Simulation summary

## boron nitride [P-6m2], uniaxial strain ∥ [11-20]: +1%, transverse dimensions constant
LDA results
remark: without LO-TO splitting
ω_max(Γ): 1400 cm-1
expt.: unstrained BN (hexagonal layered (h-BN), P63/mmc): highest zone-centre phonon 1365 cm⁻¹ (powder, Raman spectroscopy)

## Cd4HgSe5 [I-4]
MACE-MPA-0 (machine-learned potential) results
Hill-averaged shear modulus GH: 12.71 GPa
Young's modulus E in the Hill approximation: 34.35 GPa
stiffness matrix element C11: 52.11 GPa
stiffness matrix element C12: 29.53 GPa
stiffness matrix element C13: 33.98 GPa
stiffness matrix element C33: 47.79 GPa

## InGaSe2 [R3m]
vdW-DF-cx results
electron effective mass m*: 0.07 m0

## aluminum nitride, +1.2% shear, axes [0001] and [11-20]
r2SCAN results
electron effective mass m*: 0.31 m0

## RuCu2Al [P4/mmm]
LDA results
DOS near EF (about ±0.2 eV): 0.685 states/eV per atom
average Fermi velocity: 3.203 10⁵ m/s

## Si4Ge3C [P-43m], (111) plane strained biaxially by +3%, remaining dimensions unchanged
PBEsol results
avg. NN distance rNN: 2.176 Å
minimum first-shell distance around Ge: 2.388 Å
longest Ge–neighbour distance in the first coordination sphere: 2.422 Å

## Nb2Ta3C5 [C2/m]
LDA (VWN) results
DOS near EF (about ±0.2 eV): 0.351 states/eV per atom

## GdMn2F8 [I-42m]
PBE+U results
volume per atom: 13.3 Å³ per atom

## InMn2AlSn2 [P4mm], moments aligned ferromagnetically
PBE results
total magnetic moment per atom: 0.91 μB per atom

## SiGe [P-6m2]
PBE results
volume per atom: 21.9 Å³ per atom

## PbCd2SSe2 [P-3m1], under biaxial strain of +1.2% in the (0001) plane
WC results
remark: without LO-TO splitting
ω_max(Γ): 213 cm-1

## WMoSe4, 2D sheet, uniaxial strain εxx = +2.4%, x ∥ shortest lattice vector
PW91 results
E_vac − E_CBM: 3.83 eV

## Ga5Al3Se8 [P3m1], +3.38% shear, axes [1-100] and [0001]
PBE+D3(BJ) results
avg. NN distance rNN: 2.467 Å
minimum first-shell distance around Al: 2.457 Å
longest Al–neighbour distance in the first coordination sphere: 2.494 Å

## In2SeS [P-3m1]
RPBE+D3 results
volume per atom: 28.7 Å³ per atom

## Co5Cu3 [Fmm2], (010) plane strained biaxially by -1.5%, remaining dimensions unchanged
LDA results
DOS near EF (about ±0.2 eV): 1.020 states/eV per atom
spin polarisation near the Fermi level: -63.51 %
maximum atom-resolved spin moment: 1.446 Bohr magnetons

## SrPbTi2O6 [I-42m], at 8 GPa
PBE results
calculated bandgap: 1.69 eV
expt.: Pb0.5Sr0.5TiO3 (alloy): optical gap 3.55 eV (film)